copper niobate (CuNb2O6) (space group P21/c, #14) was studied in DFT-r2SCAN, where its volume equals 11 A^3/atom. As measured, CuNb2O6 (Pbcn) has a volume of 11.26 Å³/atom (diffraction).
Within DFT-r2SCAN, Ca2Co3Ge4Si (space group Ibam) is found to have a volume of 16 A^3/atom.